DFT results

We ran PBEsol+DMFT on Fe7Ge (Fm-3m) and found that its largest screened d-shell local moment in the paramagnetic phase is 1.645 μB, its largest instantaneous d-shell magnetic moment is 2.342 μB and its ratio of the quasiparticle effective mass to the band mass is 4.126.
When Kr (#225) is calculated with B3PW91, the computed band gap is 9.2 eV. Experiment gives Kr (solid, Fm-3m) a band gap of 11.7 eV.
We ran SCAN+rVV10 on Al3 Cu1 P2 Te2 (#115) and found that its enthalpy of formation is -0.5 eV per atom.
When In2GaAl2N5 (I-4m2) is calculated with mBEEF, the hole effective mass (harmonic mean over directions) is 0.452 mₑ.
When Fe1 Si5 (#140) is calculated with PBEsol, the bulk modulus K is 147 GPa.
We ran r2SCAN on Cr1 Re1 V8 (#12) and found that its near-Fermi-level density of states (DOS, window half-width ≈ 0.2 eV) is 1.239 states/eV per atom.
We ran PBEsol on Au3 Nb5 (#123) (remark: without LO-TO splitting) and found that its highest Γ-point phonon frequency is 238 cm-1.
When Rb3NbO4 (I-42m) is calculated with SevenNet-l3i5 (machine-learned potential), the average volume per atom is 25 A^3/atom.
We ran HSE06 on Be1 Cd5 Te6 (#156) (biaxial ε∥ = +1.2%, (112̄0) plane) and found that its computed band gap is 1.5 eV.
We ran TPSS on As1 C2 Hf4 Se1 (#187) (biaxial ε∥ = -0.75%, (0001) plane) and found that its computed band gap is 0.0 eV.
When Al2 Ca2 Te5 (#164) is calculated with HLE16 (remark: doubtful), the orientationally averaged electronic relative permittivity εr,∞ is 5.589 and the orientationally averaged refractive index in the long-wavelength limit is 2.364.
We ran rev-vdW-DF2 on Nb1 S2 (#187) (at p = 4 GPa) and found that its average volume per atom is 19 A^3/atom.
When C₅H₃I₂N (#42) is calculated with LDA, the average volume per atom is 15 A^3/atom. As measured, it has a volume of 16.30 Å³/atom (148 K, diffraction).
When Mo₆AgSe₈ Chevrel phase is calculated with OFR2, the near-Fermi-level density of states (DOS, window half-width ≈ 0.4 eV) is 0.574 states/eV per atom.
When Ca6Pt2Au (P-31m) is calculated with PET-OMat-S (machine-learned potential), the average volume per atom is 33 A^3/atom.
We ran WC on Pt2 Si3 (#194) (+0.5% uniaxial deformation along [112̄0]) and found that its computed band gap is 0.0 eV.